{"formula": "Cd2Mn2SeTe3", "sg": "Cm", "case": "+4.5% biaxial strain in the (001) plane", "xc": "SevenNet-0+D3(BJ) (machine-learned potential)", "volume [Å3/atom]": 31}
{"formula": "cubic zirconium mononitride", "xc": "PBE", "volume [Å3/atom]": 12, "measured": "volume = 11.99 Å³/atom (diffraction)"}
{"formula": "NbMoS4", "sg": "P-6m2", "case": "-0.5% uniaxial strain along [11-20]", "xc": "PBE+D3(BJ)", "volume [Å3/atom]": 18}
{"formula": "tungsten tetraboride (WB4)", "sg": "Immm", "xc": "PBEsol", "volume [Å3/atom]": 8, "measured": "WB4 (P63/mmc): volume = 7.42 Å³/atom (diffraction)"}
{"formula": "B2 IrAl", "case": "at 4 GPa", "xc": "PET-OMAD-S (machine-learned potential)", "volume [Å3/atom]": 13}
{"formula": "In7AlP7As", "sg": "Pm", "xc": "r2SCAN", "volume [Å3/atom]": 25}
{"formula": "HfZrO4", "sg": "Cmmm", "xc": "PBE+U", "volume [Å3/atom]": 13}
{"formula": "rhombohedral Bi", "sg": "R-3m", "case": "-0.75% biaxial strain in the (0001) plane", "xc": "PET-MAD-S 1.6 (machine-learned potential)", "volume [Å3/atom]": 37, "measured": "unstrained Bi (R-3m): volume = 35.39 Å³/atom (diffraction)"}
{"formula": "TiPtTe4", "sg": "P2/m", "xc": "PBE+D3(BJ)", "volume [Å3/atom]": 25}
{"formula": "antiperovskite ZnCo3C", "xc": "MACE-MPA-0 (machine-learned potential)", "volume [Å3/atom]": 10}
{"formula": "WTaIrPt", "sg": "Pmm2", "xc": "SevenNet-0 (machine-learned potential)", "volume [Å3/atom]": 16}
{"formula": "L12 ScAl3", "sg": "Pm-3m", "xc": "r2SCAN", "volume [Å3/atom]": 17}
{"formula": "TiNi4Al", "sg": "F-43m", "case": "-0.8% biaxial strain in the (001) plane", "xc": "PBEsol", "volume [Å3/atom]": 12}
{"formula": "Ti3Nb2Cu5", "sg": "P3m1", "xc": "r2SCAN", "volume [Å3/atom]": 15}
{"formula": "α-quartz GeO2", "sg": "P3121", "case": "-1.2% biaxial strain in the (0001) plane", "xc": "PBE", "volume [Å3/atom]": 14, "measured": "unstrained GeO2 (P3221): volume = 13.53 Å³/atom (diffraction)"}
{"formula": "GeSi5", "sg": "P3m1", "case": "at 3 GPa", "xc": "GFN1-xTB (tight binding)", "volume [Å3/atom]": 22}
{"formula": "CoPdNiSi6", "sg": "P3m1", "xc": "MACE-MPA-0 (machine-learned potential)", "volume [Å3/atom]": 14}
{"formula": "silicon-III", "xc": "PET-MAD-S 1.6 (machine-learned potential)", "volume [Å3/atom]": 18, "measured": "volume = 18.26 Å³/atom (diffraction)"}
{"formula": "rock salt lead(II) selenide", "sg": "Fm-3m", "case": "+2% uniaxial strain along [110]", "xc": "GFN1-xTB (tight binding)", "volume [Å3/atom]": 26, "measured": "unstrained PbSe (Fm-3m): volume = 28.71 Å³/atom (diffraction)"}
{"formula": "InGa3N3Sb", "sg": "P3m1", "case": "-0.8% biaxial strain in the (0001) plane", "xc": "rVV10", "volume [Å3/atom]": 16}
{"formula": "Co2Ni2GeSi3", "sg": "Pm", "case": "+2.4% biaxial strain in the (001) plane", "xc": "GFN1-xTB (tight binding)", "volume [Å3/atom]": 13}
{"formula": "SnSiO4", "sg": "Cmmm", "case": "-0.5% biaxial strain in the (010) plane", "xc": "rigid-ion Morse (force field)", "volume [Å3/atom]": 10}
{"formula": "Zn5Sn", "sg": "R32", "case": "at 15 GPa", "xc": "PET-OMAD-S (machine-learned potential)", "volume [Å3/atom]": 14}
{"formula": "orthorhombic Ba2SiO4", "sg": "Pnma", "case": "at 8 GPa", "xc": "PET-MAD-S 1.6 (machine-learned potential)", "volume [Å3/atom]": 15, "measured": "Ba2SiO4 (Pnma) at ambient pressure: volume = 15.84 Å³/atom (diffraction)"}